Computed values

crystal; symmetry; system; method; remark; result; measured
zirconium carbide Zr3C2; R3m; -; PBE; -; formation energy -0.77 eV/atom; -
tin tungsten telluride SnWTe4; P-6m2; (0001) biaxial strain, ε_∥ = +3%, ε_⊥ = 0; rev-vdW-DF2; doubtful; energy relative to the unstrained cell 17.21 meV/atom; -
manganese bismuth bromide Mn2BiBr; P3m1; -; r²SCAN; -; computed band gap 0.63 eV; -
nickel germanide NiGe; F-43m; -; SCAN; doubtful: it includes the strain energy of another functional's geometry; energy relative to the Pm-3m structure 321.9 meV/atom; -
cadmium cobalt oxide CdCoO2; P-4m2; uniaxially strained by +0.5% along [110]; PBE; doubtful; density of states within about 0.4 eV of the Fermi level 0.336 states/eV per atom; -
HfZrN2F2; P-4m2; uniaxially strained by +2% along [110]; PBEsol; -; mean transverse strain -0.357 %; -
vanadium tungsten nitride VWN2; P-6m2; -; WC; -; density of states within about 0.4 eV of the Fermi level 0.359 states/eV per atom; -
PbZnBiCl; P-6m2; -; LDA; doubtful: it includes the strain energy of another functional's geometry; formation energy -0.33 eV/atom; -
marcasite FeTe2; Pnnm; +2% uniaxial strain along [010]; LDA; -; density of states within about 0.2 eV of the Fermi level 0.184 states/eV per atom; -
rock-salt HgS; Fm-3m; -; PBE; -; "density of states within about 0.2 eV of the Fermi level 0.474 states/eV per atom; mean Fermi velocity 5.171 10⁵ m/s; shear modulus (Hill average) 15.72 GPa; Young's modulus (Hill average) 43.74 GPa; elastic constant C11 78.76 GPa; elastic constant C12 60.84 GPa"; -
MgZnSSe; Pmm2; +1% uniaxial strain along [001]; PET-OMat-S (machine-learned potential); -; volume 23.5 Å³/atom; -
Li5SbO; F-43m; -; MACE-MPA-0 (machine-learned potential); -; volume 17.2 Å³/atom; -
theta-Al2O3; -; under biaxial strain of +1.5% in the (001) plane; HSEsol; -; computed band gap 6.00 eV; unstrained Al2O3 (θ, C2/m): band gap = 7.4 eV
ordered Hf0.5Zr0.5N; P4/mmm; P4/mmm atomic arrangement with 67% mixed pairs; PBEsol; -; "density of states within about 0.4 eV of the Fermi level 0.310 states/eV per atom; energy relative to the P4mm order 3.242 meV/atom"; -
NbW2CN2; Cm; under biaxial strain of +0.75% in the (001) plane; r²SCAN; -; density of states within about 0.2 eV of the Fermi level 0.289 states/eV per atom; -
cubic PbHfO3; Pm-3m; 6 GPa; PBE; -; computed band gap 2.49 eV; PbHfO3 (perovskite, Pbam) at ambient pressure: band gap = 3.4 eV (optical measurement)